rhombohedral AuV2C (R3m) by DFT (PBEsol) -> compression modulus 212 GPa
trigonal Zr2HfS5Se (P3m1) by rVV10 -> lowest zone-centre optic mode frequency (negative when imaginary) 21.43 1/cm
ZrZnAg (I4mm) by DFT (PBEsol) -> ρ0λ within the basal plane 6.666 10⁻¹⁶ Ω m², ρλ along the c-axis 11.22 10⁻¹⁶ Ω m²
cubic Cd8Pt3Cu (Pm-3m) by PET-OMAD-S (machine-learned potential) -> compression modulus 88 GPa
LaIrPt (P-6m2) by DFT (PBEsol) -> stiffness matrix element C13 66.93 GPa, stiffness matrix element C33 148.0 GPa, stiffness matrix element C44 32.22 GPa, Drude plasma energy ħω_p averaged over directions 1.668 eV, in-plane Drude plasma frequency 1.673 eV, c-axis unscreened plasma energy 1.658 eV
cubic Sn2Pd (Fm-3m) by r2SCAN meta-GGA -> formation enthalpy -0.34 eV/atom; vs experiment: Sn2Pd (I41/acd): formation enthalpy -150 kJ/mol (at 300 K, by direct drop calorimetry)
tetragonal Ru3Sc2Ta (P4/mmm) by r2SCAN meta-GGA -> mass density 9.855 g/cm³, average nearest-neighbor distance ⟨dNN⟩ 2.717 Å, length of lattice vector a 3.170 Å, c-axis lattice parameter 9.628 Å, mean distance d_avg of the 14 nearest atoms from the Sc site 2.954 Å
MgAuAl4 (C2/m) by DFT (PBEsol) -> average volume per atom 16.8 Å3/atom
trigonal Ga2Ca2S5 (P-3m1) by optB88-vdW -> average volume per atom 22.9 Å3/atom
tetragonal GaTaZr (P4/nmm) by DFT-LDA -> formation enthalpy -0.44 eV/atom
trigonal AuIr2Mg6 (P-3m1) by SCAN+rVV10 -> density of states within about 0.2 eV of the Fermi energy 0.379 states/eV per atom
LuScO2S (P4mm) by r2SCAN meta-GGA (remark: doubtful) -> direction-averaged hole mass mh (harmonic mean) 1.024 m_e